Within r2SCAN+U+rVV10, delafossite silver chromite (space group R-3m, No. 166) is found to have an atomic volume of 11.8 Å³/atom. In the lab, AgCrO2 (R-3m) shows a volume of 11.90 Å³/atom (diffraction). Na2UO4 (sodium monouranate) (space group Cmmm, No. 65) was studied in r2SCAN, where its atomic volume equals 16.1 Å³/atom. When Na2UO4 (Pccn) is measured, the volume is 14.49 Å³/atom (diffraction). Within r2SCAN+rVV10, LaAl (space group Cmcm, No. 63) is found to have an atomic volume of 26.2 Å³/atom. Within r2SCAN+rVV10, NaPb (space group R-3m, No. 166) is found to have an atomic volume of 27.6 Å³/atom. Experimentally, NaPb (I41/acd) has a volume of 31.04 Å³/atom (diffraction). Ba4P2I (space group R-3m, No. 166) was studied in optB86b-vdW, where its atomic volume equals 43.3 Å³/atom. Within r2SCAN, Ba(SCN)2 (barium thiocyanate) (space group C2/c, No. 15) is found to have an atomic volume of 21.8 Å³/atom. In the lab, it shows a volume of 21.29 Å³/atom (diffraction). Within r2SCAN+rVV10, BiSbTeS2 (space group R-3m, No. 166) is found to have an atomic volume of 28.0 Å³/atom. Within r2SCAN+rVV10, SnGeF6 (space group R-3, No. 148) is found to have an atomic volume of 13.9 Å³/atom. Within rev-vdW-DF2, BaMg4Sb2Te2 (space group R-3m, No. 166) is found to have an atomic volume of 29.6 Å³/atom. Within r2SCAN+rVV10, Li2Ge2Te3 (space group R-3m, No. 166) is found to have an atomic volume of 24.8 Å³/atom. BaAu2As2 (space group I4/mmm) was studied in r2SCAN, where its atomic volume equals 23.5 Å³/atom. Within r2SCAN, rock-salt YbS (space group Fm-3m) is found to have an atomic volume of 21.4 Å³/atom. As measured, it has a volume of 22.87 Å³/atom (diffraction). Within r2SCAN+rVV10, NaLi4AuO4 (space group C2/m) is found to have an atomic volume of 10.7 Å³/atom. Within r2SCAN, Lu4YB2N2 (space group P-3m1, No. 164) is found to have an atomic volume of 16.3 Å³/atom. Within r2SCAN, LiCaCl3 (space group R3c, No. 161) is found to have an atomic volume of 23.4 Å³/atom. Cu3Ga5 (space group I4/mcm, No. 140) was studied in r2SCAN, where its atomic volume equals 15.0 Å³/atom. Within HSE06, NaBa2As (space group R-3m, No. 166) is found to have an atomic volume of 48.9 Å³/atom. Within r2SCAN+rVV10, ScIrHCl (space group Cmcm) is found to have an atomic volume of 18.7 Å³/atom. Ba2PbI6 (space group Immm, No. 71) was studied in r2SCAN+rVV10, where its atomic volume equals 44.5 Å³/atom. Within r2SCAN+rVV10, Li2TeCl6 (space group P-31m, No. 162) is found to have an atomic volume of 23.0 Å³/atom. Within r2SCAN+rVV10, Ag3AsI6 (space group C2/m) is found to have an atomic volume of 31.6 Å³/atom. Within r2SCAN+rVV10, TlC2O2 (space group C2/m) is found to have an atomic volume of 14.9 Å³/atom. KLiO (space group Cmce, No. 64) was studied in r2SCAN+U, where its atomic volume equals 14.5 Å³/atom. Cu3TeS2 (space group P3m1, No. 156) was studied in r2SCAN, where its atomic volume equals 18.6 Å³/atom. Within r2SCAN, YPt3H3 (space group P63/mmc) is found to have an atomic volume of 12.2 Å³/atom. alpha-PbO2-type germanium dioxide was studied in r2SCAN, where its atomic volume equals 9.1 Å³/atom. Experimentally, GeO2 (P42/mnm) has a volume of 9.20 Å³/atom (diffraction). K3Li2Au (space group P4/nmm) (no spin) was studied in r2SCAN, where its atomic volume equals 45.8 Å³/atom. Within r2SCAN, SrNiCuSi (space group R3m, No. 160) is found to have an atomic volume of 18.9 Å³/atom. TiPtSb (space group F-43m) was studied in r2SCAN+rVV10, where its atomic volume equals 20.0 Å³/atom. RaZnAsF (space group P4/nmm, No. 129) was studied in r2SCAN+rVV10, where its atomic volume equals 22.3 Å³/atom. KNa2BeF5 (space group I4/mcm, No. 140) was studied in r2SCAN, where its atomic volume equals 12.2 Å³/atom. Within r2SCAN+rVV10, K2PdTe2 (space group Immm, No. 71) is found to have an atomic volume of 34.0 Å³/atom.